Computed values

formula  symmetry  system  functional  result  experiment
ordered Al0.5In0.5GaO3  No. 146  -  DFT-PBE  calculated E$_g$ (direct) 2.860 eV  -
2H-WS2  P63/mmc  +3% biaxial strain in the (0001) plane  HSE06@PBE  calculated energy gap 1.11 eV  WS2 (layered van der Waals crystal, P63/mmc): band gap = 1.4 eV (300 K, ionic liquid-gated ambipolar transistor transfer curves)
MgZnO$_2$  P3m1  P = 5 GPa  DFT-PBEsol  ΔV/V -3.464 %  -
AgCd2GaO4  P2/m  -  DFT-PBE  formation energy from the elements -1.01 eV per atom  -